MACE-MPA-0 (machine-learned potential) run on Ag2SiSe2S (Cmc21) finished: V/N = 24.3 Å³ per atom
r²SCAN+D3(BJ) run on C10H6Se2 (P-1, #2), under 1 GPa pressure finished: V/N = 10.9 Å³ per atom; vs experiment: C10H6Se2 (P-1) at ambient pressure: volume 12.25 Å³/atom (298 K, diffraction)
PBEsol run on HfTi2MoC2N2 (C2, #5), ordered C2 structure finished: V/N = 10.3 Å³ per atom
HSE06 run on PbCd2STe2 (Imm2), +0.5% biaxial strain in the (001) plane finished: V/N = 35.4 Å³ per atom